First-principles data

BaGeLi$_{2}$O$_{4}$ [I$\bar{4}$2m]
functional: hybrid DFT (HSE06)
calculated minimum direct band gap: 5.73 eV
volumetric mass density: 4.61 g/cm³

Ca$_{2}$LiLuSe$_{4}$ [Cmmm]
functional: hybrid DFT (HSE06)
calculated minimum direct band gap: 2.78 eV

BiNbO$_{5}$Pd [Pm]
functional: hybrid DFT (HSE06)
calculated minimum direct band gap: 2.74 eV

cubic rubidium borohydride [F$\bar{4}$3m]
functional: hybrid DFT (HSE06)
calculated minimum direct band gap: 7.45 eV

ZnBeS2 [I-42d]
functional: hybrid DFT (HSE06)
calculated minimum direct band gap: 4.15 eV

Ca2NdAlO5 [P4mm]
functional: DFT (r2SCAN)
remark: 4f levels left out
calculated minimum direct band gap: 3.82 eV

Cl$_{2}$Cs$_{2}$Pb$_{3}$Te$_{3}$ [I4/mmm]
functional: hybrid DFT (HSE06)
calculated minimum direct band gap: 1.58 eV

Cl$_{3}$H$_{20}$N$_{3}$Si$_{4}$ [P2]
functional: hybrid DFT (HSE06)
calculated minimum direct band gap: 3.73 eV

CCaF$_{4}$LuN$_{2}$Rb [Pnma]
functional: hybrid DFT (HSE06)
calculated minimum direct band gap: 5.61 eV

O$_{6}$SeSr$_{2}$Te [P2$_{1}$/m]
functional: DFT (r2SCAN)
calculated minimum direct band gap: 3.60 eV

defect chalcopyrite CdAl2S4 [I-4]
functional: hybrid DFT (HSE06)
calculated minimum direct band gap: 4.08 eV
measured: band gap = 4.2 eV (tetragonal, approximate)

S$_{4}$Sc$_{2}$Zn thiospinel
functional: hybrid DFT (HSE06)
calculated minimum direct band gap: 1.59 eV
volumetric mass density: 3.25 g/cm³
formation energy with respect to competing phases: 0 meV per atom
measured: band gap = 2.1 eV (spinel)

antiperovskite Mg$_{3}$NSb
functional: hybrid DFT (HSE06)
calculated minimum direct band gap: 1.56 eV
calculated band-gap energy (incl. SOC): 1.25 eV
volumetric mass density: 4.24 g/cm³
formation energy with respect to competing phases: -51 meV per atom
measured: Mg3NSb (Pm-3m): smallest direct gap = 1.3 eV (film, 295 K, optical absorption onset)

Nd$_{6}$O$_{25}$Ti$_{8}$ [P$\bar{1}$]
functional: hybrid DFT (HSE06)
remark: 4f levels left out
calculated minimum direct band gap: 3.91 eV

CsInTe$_{2}$ [I4/mcm]
functional: hybrid DFT (HSE06)
calculated minimum direct band gap: 2.42 eV
calculated band-gap energy (incl. SOC): 1.62 eV
measured: band gap = 2.16 eV

LiNa$_{2}$S$_{4}$Sb [I$\bar{4}$2m]
functional: hybrid DFT (HSE06)
calculated minimum direct band gap: 3.22 eV

Y4C2SeI2 [P-3m1]
functional: hybrid DFT (HSE06)
calculated minimum direct band gap: 1.19 eV

Bi2ZnTiO6 [R3]
functional: hybrid DFT (HSE06)
calculated minimum direct band gap: 4.17 eV

silicon dicarbodiimide [P$\bar{4}$]
functional: r2SCAN+rVV10
calculated minimum direct band gap: 4.85 eV

Tl₂HgSnTe₄ [I4̄2m]
functional: hybrid DFT (HSE06)
calculated minimum direct band gap: 0.83 eV

zirconium nitride iodide [P2$_{1}$/c]
functional: hybrid DFT (HSE06)
calculated minimum direct band gap: 2.50 eV

LaAg$_{2}$GaS$_{4}$ (lanthanum silver gallium sulfide) [#23]
functional: hybrid DFT (HSE06)
calculated minimum direct band gap: 1.42 eV
volumetric mass density: 5.25 g/cm³

O$_{6}$Rb$_{2}$TeW [R3m]
functional: DFT (r2SCAN)
calculated minimum direct band gap: 3.52 eV

KNbO$_{5}$Th [P4/nmm]
functional: hybrid DFT (HSE06)
calculated minimum direct band gap: 5.78 eV